Simulation summary

Calculations on ScTaCoSi$_{2}$ [C2/m] (biaxial ε$_{∥}$ = +1%, (010) plane) with MACE-MPA-0 (machine-learned potential) yield an E(ε) − E(0) of 2.661 meV per atom and a mean in-plane stress (negative in compression) of 2.858 GPa.

With r2SCAN+rVV10, we obtain for PbAl$_{2}$HfO$_{6}$ [Amm2] a strong-absorption edge at α = 10 × 10⁴ cm⁻¹ of 4.860 eV, a spectral reflectance at 589 nm of 13.53 %, a real part of the complex refractive index at 589 nm of 2.163, an absorption index k at 589 nm of 0.000, a real part of the complex refractive index at 193 nm of 2.392 and an absorption index k at 193 nm of 1.018.

Calculations on TiZr2C2 [Immm] (+3% biaxial strain in the (001) plane, other dimensions held) with HSE12 yield a theoretical energy gap of 0.00 eV.

Calculations on TaW$_{2}$Sn [Ama2] with PBEsol yield a V/N of 16.9 Å³ per atom.

With HSE06, we obtain for CsNaMgCdBi$_{2}$ [Pmm2] a V/N of 36.6 Å³ per atom.

Calculations on Mg$_{6}$GaAl [P4/mmm] with r²SCAN yield an enthalpy of formation of -0.03 eV/atom.

Calculations on Ag$_{2}$CuAl$_{4}$ [R$\bar{3}$m] with PBEsol yield a V/N of 16.1 Å³ per atom.

Calculations on CsCN [Pmmn] with HSE06 yield a Debye temperature from elastic constants of 108.8 K.

Calculations on CaZnAsI [R$\bar{3}$m] ([1$\bar{1}$00], [0001] shear strain component = +3.6%) with LDA yield a hole effective mass (harmonic mean over directions) of 0.278 mₑ, an E(ε) − E(0) of 0.837 meV per atom and a shearing stress of 0.244 GPa.

With r2SCAN+D3(BJ), we obtain for TiTeSe$_{2}$ [Pm] (under uniaxial strain of +3.6% in the [100] direction, other dimensions fixed) (remark: doubtful) an E(ε) − E(0) of 8.911 meV per atom.

Calculations on TiWMoSe$_{6}$ [P3m1] with OFR2 (remark: doubtful: it includes the strain energy of another functional's geometry) yield an enthalpy of formation of -0.80 eV/atom.

Calculations on Bi$_{2}$O$_{3}$ [P31c] (biaxial ε$_{∥}$ = -3.6%, (0001) plane) with MACE-MPA-0 (machine-learned potential) yield a V/N of 16.0 Å³ per atom. Experimentally, unstrained Bi2O3 (P-421c) has a volume of 16.91 Å³/atom (diffraction).